Calculated properties

Q: What does DFT (r2SCAN) give for ZrTi3Nb2N6 (P4/mmm) (+4.5% uniaxial strain along [100])?
A: The unit-cell parameter c is 12.98 angstrom, the D_calc is 6.566 g/cc, the average nearest-neighbor distance is 2.116 angstrom, the shortest bond length from Nb to its first coordination sphere is 2.125 angstrom, the longest Nb bond length in the first coordination shell is 2.310 angstrom and the mean lateral strain ε_lat is -1.180 %.

Q: What does DFT (r2SCAN) give for RuCoPdNi (Pmmm)?
A: The density of electronic states g(E) within roughly 0.2 eV on either side of the Fermi level is 0.446 states/eV per atom, the avg. Fermi velocity vF is 5.077 10⁵ m/s, the spin polarisation of the electronic states near the Fermi level is -26.37 % and the highest spin moment of any atom is 2.254 μB.

Q: What does WC give for MgZnO2 (Cm) (Cm order with 56% unlike pairs)?
A: The formation energy is -2.12 eV per atom.

Q: What does HSE06@PBE give for wurtzite CdSe (P63mc) (-1.5% uniaxial strain along [11-20])?
A: The calculated minimum direct band gap is 1.483 eV.
In the lab, unstrained CdSe (P63mc) shows a band gap of 1.7 eV (bulk).

Q: What does DFT (r2SCAN) give for CoSe (P63/mmc)?
A: The density of electronic states g(E) within roughly 0.2 eV on either side of the Fermi level is 0.806 states/eV per atom and the avg. Fermi velocity vF is 3.323 10⁵ m/s.

Q: What does vdW-DF-cx give for GeO₄Ti (Pnc2) (remark: doubtful)?
A: The orientationally averaged effective hole mass (harmonic average) is 1.846 m0.

Q: What does HSE06@PBE give for GaBP2 (R3m) (+2% biaxial strain in the (0001) plane)?
A: The calculated energy gap is 1.42 eV.

Task: estimate the DFT-PBE result for PtPd2 (Cmcm).
Answer: average volume per atom 15.4 Å^3/atom

Task: estimate the MACE-MPA-0 (machine-learned potential) result for Ba₂O₆PbRu (C2/m).
Answer: B0 96 GPa

Q: What does DFT (r2SCAN) give for a sheet of InGaTe2 (remark: doubtful)?
A: The electron effective mass is 0.14 m0.

Task: estimate the DFT-PBE result for AuCuSn₈ (C222).
Answer: density of electronic states g(E) within roughly 0.2 eV on either side of the Fermi level 0.455 states/eV per atom

Task: estimate the DFT-PBE result for AgAlMo₁₂Pt₂ (P2/m).
Answer: shortest bond length from Al to its first coordination sphere 2.759 angstrom and longest Al bond length in the first coordination shell 2.791 angstrom

Q: What does SevenNet-0 (machine-learned potential) give for CdHgS₄Zn₂ (P3m1) (-1.2% (0001) biaxial strain)?
A: The lowest optical phonon frequency at Γ (imaginary shown as negative) is 31.73 cm⁻¹.

Task: estimate the SevenNet-0 (machine-learned potential) result for Br₂IK₃ (P6̄m2).
Answer: G_VRH 5.10 GPa, Young's modulus E in the Hill approximation 12.77 GPa, C11 13.97 GPa, C12 4.96 GPa, C13 4.66 GPa and C33 22.22 GPa

Q: What does hybrid DFT (HSE06) give for tetragonal BaTiO3 (P4mm)?
A: The calculated minimum direct band gap is 3.802 eV.
Experiment gives BaTiO3 (P4mm) a smallest direct gap of 3.05 eV (298 K, optical absorption).

Q: What does r2SCAN+rVV10 give for PtS2 (P-3m1) (remark: doubtful: it relaxed to a cell whose proportions differ from the given one's by over 8%)?
A: The calculated energy gap is 0.81 eV.
Measurements on PtS2 (P-3m1) find a band gap of 0.95 eV (layer-type structure).

Q: What does DFT-PBE give for BaHfO₆SrTi (Cm)?
A: The average volume per atom is 13.5 Å^3/atom.

Q: What does DFT (r2SCAN) give for Ge₄N₈SiSn (R3m) (-1% (0001) biaxial strain)?
A: The electron effective mass is 0.38 m0.

Task: estimate the revPBE result for rock-salt manganese sulfide (remark: not the ground state).
Answer: net magnetic moment μ 2.28 μ_B/atom

Q: What does DFT (r2SCAN) give for Mn2PCl (P4mm)?
A: The highest spin moment of any atom is 3.891 μB.

Q: What does PBE0@PBE give for AgORb (I4/mmm) (-1.5% (100) biaxial strain)?
A: The calculated energy gap is 3.69 eV.

Task: estimate the DFT (r2SCAN) result for fcc ruthenium.
Answer: C44 267.9 GPa, Poisson's ratio (Hill) 0.247, longitudinal sound velocity vl (polycrystalline) 6.977 km/s, transverse elastic wave velocity in the polycrystal 4.042 km/s and ΘD (elastic) 560.2 K
As measured, Ru (P63/mmc) has a longitudinal speed of sound of 6728 m/s (polycrystal, 293 K). As measured, Ru (hcp, P63/mmc) has a Poisson's ratio of 0.25 and a transverse speed of sound of 3.74 km/s. As measured, Ru (hexagonal, P63/mmc) has a Debye temperature of 600 K.

Task: estimate the HSE06@PBE result for LiNbO3-type zinc metagermanate (R3c).
Answer: calculated energy gap 3.05 eV

Task: estimate the MACE-MPA-0 (machine-learned potential) result for Fe5Co3B4 (Cm) (-2.4% biaxial strain in the (010) plane).
Answer: total energy per atom referenced to zero strain 16.02 meV atom⁻¹ and average in-plane stress (tensile positive) -12.51 GPa

Q: What does hybrid DFT (HSE06) give for a sheet of ZrTiS6 (+3% biaxial strain in its plane) (remark: doubtful)?
A: The electron affinity (EA) is 4.83 eV.

Task: estimate the DFT-PBEsol result for chalcopyrite copper aluminum ditelluride (-1.2% [110] uniaxial strain) (remark: without LO-TO splitting).
Answer: highest Γ-point phonon frequency 326 cm⁻¹

Q: What does PET-OMAD-S (machine-learned potential) give for rock-salt magnesium selenide?
A: The average volume per atom is 20.2 Å^3/atom.

Q: What does DFT-PBEsol give for CoFeMn (P3m1) (uniaxially strained by +2.4% along [112̄0], zero transverse strain) (remark: doubtful)?
A: The net magnetic moment μ is 0.11 μ_B/atom.

Task: estimate the GLLB-SC result for Cs2Pb2Cl3Br3 (Cm) (+1.6% biaxial strain in the (100) plane).
Answer: calculated minimum direct band gap 3.033 eV
In the lab, unstrained CsPbBr1.5Cl1.5 (alloy, Pnma) shows a band gap of 2.72 eV.

Task: estimate the DFT (r2SCAN) result for a 2D sheet of STeW (remark: doubtful).
Answer: ionization potential (IP) 4.41 eV

Task: estimate the DFT (r2SCAN) result for MnP-type iridium monosilicide (Pnma) (under 7.5 GPa).
Answer: cell parameter a 5.518 angstrom, lattice constant b 3.176 angstrom, unit-cell parameter c 6.269 angstrom, D_calc 13.32 g/cc, average nearest-neighbor distance 2.394 angstrom and shortest bond length from Si to its first coordination sphere 2.394 angstrom
In the lab, IrSi (Pnma) at ambient pressure shows a density of 13.065 g/cm³ (X-ray). In the lab, IrSi (Pnma) shows a = 5.558, b = 3.211, c = 6.273 Å (diffraction, on the paper's own axes).

Task: estimate the TPSS result for LiSnSr (P6₃/mmc) (+0.5% (0001) biaxial strain) (remark: doubtful).
Answer: density of electronic states g(E) within roughly 0.4 eV on either side of the Fermi level 0.231 states/eV per atom